Benchmark for LiCrSi2O6 (C2/c)

Volume. Calculations give 10.21 Å³/atom with r2SCAN+U, 10.19 Å³/atom with DFT-r2SCAN, 10.11 Å³/atom with r2SCAN+U+rVV10, 10.1 Å³/atom with r2SCAN+rVV10, 10.5 Å³/atom with DFT-PBE, 10.21 Å³/atom with DFT-HSE06 and 10.65 Å³/atom with PBE+U. In the lab it is 10.15 Å³/atom (335 K, diffraction).